Simulation summary

LDA gives the Ag-Zn compound Ag<sub>3</sub>Zn (C2/m) a density of states within about 0.2 eV of the Fermi energy of 0.246 states/eV per atom and a ⟨v<sub>F</sub>⟩ of 11.95 10⁵ m/s.
HSE03 predicts that the (11-20) surface of magnesium zinc oxide MgZn<sub>3</sub>O<sub>4</sub> (R-3m) (6.1 Å thick layer) has a theoretical lowest direct band-gap energy E<sub>dir</sub> of 1.740 eV. As measured, Mg0.25Zn0.75O (alloy, wurtzite, P63mc) has a band gap of 3.8 eV (film, 300 K, optical absorption).
LDA predicts that a 2D sheet of monoclinic GeAs (number of layers: 1) has an E<sub>vac</sub> − E<sub>CBM</sub> of 4.04 eV.
r²SCAN gives the (111) surface of cubic diamond (C) (H-passivated thin film, t = 12.3 Å) a theoretical lowest direct band-gap energy E<sub>dir</sub> of 3.151 eV. Experiment gives bulk C (diamond, Fd-3m) a smallest direct gap of 7.5 eV (approximate).
optB88-vdW predicts that the (001) surface of AuGa (Pnma) (6.5 Å film) (remark: doubtful) has a density of states within about 0.2 eV of the Fermi energy of 0.289 states/eV per atom.
PET-OMat-S (machine-learned potential) predicts that tungsten replacing vanadium (8-fold site) in vanadium silicide V<sub>5</sub>Si<sub>3</sub> (P6<sub>3</sub>/mcm) (site fraction 1/20) has an energy of substitution of 0.98 eV.
rigid-ion Morse (force field) gives the strontium tin titanium oxide Sr<sub>2</sub>SnTiO<sub>6</sub> (P4mm) (remark: doubtful) a mean atomic volume of 12.8 Å3/atom.
LDA gives phosphorus replacing sulfur in NbWS<sub>2</sub>Se<sub>2</sub> (P-6m2) (P doping level: 25%) a density of states within about 0.4 eV of the Fermi energy of 0.380 states/eV per atom.
r²SCAN predicts that Zr substituting for Sc in Sc2InN3 (Immm) (25% Zr) has an a-axis length of 3.237 angstrom, a lattice parameter b of 4.575 angstrom, a c-axis lattice parameter of 9.692 angstrom, an average distance from the dopant site to its 6 nearest neighbors of 2.261 angstrom and a lattice volume change on a per-atom basis of 1.315 %.
GGA-PBE gives the (0001) surface of Ni-Ga compound Ni<sub>2</sub>Ga<sub>3</sub> (P-3m1) (9.8 Å thick layer) a work function of 4.28 eV.
r²SCAN gives a 2D sheet of Mn<sub>2</sub>SbPSe<sub>6</sub> (R3) (number of layers: 1) a magnetic moment per atom of 0.80 μB per atom.
RPBE predicts that the (110) surface of zinc-blende InN (7.1 Å thick layer) has an E<sub>vac</sub> − E<sub>CBM</sub> of 4.47 eV. In experiments on InN (P63mc), the electron affinity is 5.8 eV (approximate).